r2SCAN meta-GGA gives Ba2 O5 Sc2 [P4/mmm, No. 123] an rms vibrational amplitude of barium along a single axis at T = 298 K of 0.097 Å, an rms vibrational amplitude of scandium along a single axis at T = 298 K of 0.069 Å and an rms vibrational amplitude of oxygen along a single axis at T = 298 K of 0.109 Å.
r2SCAN meta-GGA predicts that NiAs-type CoS [P63/mmc] has a mean atomic volume of 13.1 Å3/atom. In the lab, CoS (P63/mmc) shows a volume of 12.66 Å³/atom (diffraction).
r²SCAN+SOC gives n-type conduction in Ag2 Ba1 S1 Si1 Te3 [Cm, No. 8] (remark: The undoped crystal's own electrons and holes change the coefficient by 10 μV/K or more up to 10¹⁸ per cm³ at 900 K, and the second set's often at heavier doping and lower temperature too. Those values hang on the gap, and on giving electrons and holes the same relaxation time. r2SCAN usually makes a gap too narrow. HSE06 gives these bands a gap of 1.28 eV) a Seebeck coefficient at 900 K and a carrier concentration of 1e+18 cm⁻³ of -533 μV K⁻¹, a Seebeck coefficient at 900 K and a carrier concentration of 1e+19 cm⁻³ of -390 μV K⁻¹, a Seebeck coefficient at 900 K and a carrier concentration of 1e+20 cm⁻³ of -210 μV K⁻¹ and a Seebeck coefficient at 900 K and a carrier concentration of 1e+21 cm⁻³ of -78 μV K⁻¹.
r2SCAN meta-GGA predicts that BaNi2Si [Pmmn] has an electron-phonon coupling strength of 0.23, a partial λ of the lowest three phonon branches relative to λ_tot of 20 %, a SC transition temperature (Tc) of 0.00 K, a T_c (anisotropic) of 0.00 K, a γ (with electron-phonon mass enhancement) of 4.7 mJ/(K² mol of formula units) and a spin-summed density of states at the Fermi energy of 0.40 per eV per atom.